Simulation summary

revTPSS run on tetragonal Mo₂B (space group I4/mcm) finished: mean density of states in a window of roughly ±0.2 eV centred on EF = 0.703 states/eV per atom
optB88-vdW run on Ti₂CS MAX phase finished: mean density of states in a window of roughly ±0.2 eV centred on EF = 0.277 states/eV per atom
DFT (PBE) run on Li1 Mn2 S4 (space group Fd-3m) finished: cell parameter a = 9.854 Å, crystallographic density Dx = 3.403 g/cm³, mean nearest-neighbour distance = 2.345 Å, shortest S–X distance (X in the first shell) = 2.343 Å, longest S bond length in the first coordination shell = 2.349 Å
rev-vdW-DF2 run on β-GeBr₄ (remark: doubtful) finished: direction-averaged hole mass mh (harmonic mean) = 3.310 m_0
optB88-vdW run on Fe3 Mn1 (space group P4/mmm), under biaxial strain of +1% in the (100) plane finished: total magnetic moment per atom = 1.78 μB/atom
PET-OMat-S (machine-learned potential) run on IrRh (space group Pmm2) finished: total energy with respect to the Pmmm-ordered phase = -11.27 meV per atom
DFT (LDA) run on beta-Zn₂V₂O₇, -2.4% uniaxial strain parallel to [100] finished: calculated electronic band gap = 1.73 eV
PBE0@PBE run on Cd1 Mg1 S4 Zn2 (space group Pm) finished: calculated electronic band gap = 3.87 eV
DFT (PBE) run on rutile TiO2 (space group P42/mnm) finished: calculated electronic band gap = 1.83 eV [experiment: band gap 3.0 eV (rutile, direct)]
HSE06@PBE run on Br2 Nb1 S2, isolated sheet finished: calculated electronic band gap = 2.56 eV
DFT (PBEsol) run on Cu (space group Fm-3m) finished: elastic stiffness coefficient c44 = 92.12 GPa, Poisson's ratio (Voigt–Reuss–Hill average) = 0.341, speed of sound (longitudinal, polycrystalline) = 5.122 km/s, transverse wave speed cT in a polycrystalline solid = 2.515 km/s, θD from the mean sound velocity = 374.2 K [experiment: C44 75.3 GPa, Poisson's ratio 0.34 (fcc, 293 K), longitudinal speed of sound 5.01 km/s (approximate), transverse speed of sound 2.25 km/s (torsion wave in bar), Debye temperature 310 K (fcc, 298 K)]
LAK run on Hf1 La1 Na1 O6 Ti1 (space group F-43m) (remark: doubtful: it includes the strain energy of another functional's geometry) finished: formation enthalpy = -3.47 eV per atom
DFT (LDA) run on Fe (space group Fm-3m) finished: cell volume per atom = 9.6 Å³/atom [experiment: Fe (Im-3m): volume 11.78 Å³/atom (298 K, diffraction)]
CHGNet 0.3.0 (machine-learned potential) run on Ca1 Ge1 O6 Ti2 (space group Fm-3m) finished: cell volume per atom = 11.6 Å³/atom
DFT (PBEsol) run on CdGa2GeN4 (space group I-4), -1.5% biaxial strain in the (001) plane finished: me* = 0.13 m_0
Stillinger-Weber (force field) run on ordered Cd₀.₇₅Zn₀.₂₅Te (space group P3m1) (remark: without LO-TO splitting) finished: ω_max(Γ) = 261 1/cm